O'3-NaNiO2 / GGA-PBE / lattice constant a: 5.468 angstrom / length of lattice vector b: 2.863 angstrom / unit cell dimension c: 5.616 angstrom; vs measured: a = 5.321, b = 2.844, c = 5.582 Å (powder diffraction, on the paper's own axes)
Cu2FeSnS4 (Fmm2), Ge_Sn, 1 in 4 / GGA-PBE / lattice constant a: 7.677 angstrom / length of lattice vector b: 7.680 angstrom / unit cell dimension c: 10.71 angstrom / mean distance between the dopant and its 4 nearest neighbours: 2.336 angstrom / ΔV_atom/V_atom: -1.644 %
YHf2Zr (Pmm2), W_Hf (next to 6 Hf, 2 Y and 4 Zr), 6.25% W / r²SCAN / lattice constant a: 3.278 angstrom / length of lattice vector b: 5.165 angstrom / unit cell dimension c: 5.749 angstrom / mean distance between the dopant and its 12 nearest neighbours: 3.211 angstrom / ΔV_atom/V_atom: -1.274 %
BaSc2HfO6 (Pmc21) / GGA-PBEsol / lattice constant a: 8.205 angstrom / length of lattice vector b: 5.391 angstrom / unit cell dimension c: 5.644 angstrom / calculated density: 6.675 g/cm3 / average nearest-neighbour interatomic distance: 2.126 angstrom / average nearest-neighbor distance around Hf (CN = 8): 2.246 angstrom
Co2FeAl (P4/mmm) / GGA-PBE / lattice constant a: 2.862 angstrom / unit cell dimension c: 5.680 angstrom
ScInZr2N4 (R3m) / r²SCAN / lattice constant a: 3.252 angstrom / unit cell dimension c: 31.73 angstrom
zincblende CuI / r²SCAN / lattice constant a: 6.019 angstrom; vs measured: a = 6.05 Å (zincblende, 298 K)
inverse spinel MgGa2O4 (Imma), In_Ga (6-fold site), 1 in 8 / GGA-PBEsol / lattice constant a: 5.874 angstrom / length of lattice vector b: 5.983 angstrom / unit cell dimension c: 8.325 angstrom / mean distance between the dopant and its 6 nearest neighbours: 2.141 angstrom / ΔV_atom/V_atom: 2.778 %
Cd3Se2Te (P63mc) / r²SCAN / lattice constant a: 4.441 angstrom / unit cell dimension c: 21.76 angstrom
orthorhombic Ca2Si, Co_Ca (4-fold site), 1 in 16 / GGA-PBEsol / lattice constant a: 7.486 angstrom / length of lattice vector b: 4.783 angstrom / unit cell dimension c: 8.569 angstrom / mean distance between the dopant and its 4 nearest neighbours: 2.492 angstrom / ΔV_atom/V_atom: -3.809 %
MgMn4O8 (R-3m) / GGA-PBEsol / lattice constant a: 5.591 angstrom / unit cell dimension c: 14.91 angstrom
Sc2AlInN4 (Pmm2), O_N (site 2 of 4), 1 in 16 / LDA (remark: doubtful: the cells may differ in a second way, such as a distortion that only some of them made, so their differences needn't come from the stated change) / lattice constant a: 3.100 angstrom / length of lattice vector b: 4.448 angstrom / unit cell dimension c: 6.187 angstrom / mean distance between the dopant and its 6 nearest neighbours: 2.266 angstrom / ΔV_atom/V_atom: -0.004 %
SnSi2C3 (Imm2), P_C (4-fold site), 1 in 15 / GGA-PBE / lattice constant a: 3.261 angstrom / length of lattice vector b: 9.949 angstrom / unit cell dimension c: 4.667 angstrom / mean distance between the dopant and its 2 nearest neighbours: 2.190 angstrom / ΔV_atom/V_atom: 3.521 %
VInB2O6 (R-3), Sn substituting for V, 1 in 4 / GGA-PBE / lattice constant a: 4.809 angstrom / unit cell dimension c: 15.38 angstrom / mean distance between the dopant and its 6 nearest neighbours: 2.086 angstrom / ΔV_atom/V_atom: 2.441 %
RuCoAl2 (Fm-3m) / GGA-PBEsol / lattice constant a: 5.812 angstrom
CaCu5-type SrCu5 / GGA-PBEsol / lattice constant a: 5.182 angstrom / unit cell dimension c: 3.952 angstrom; vs measured: a = 5.261, c = 4.058 Å (diffraction)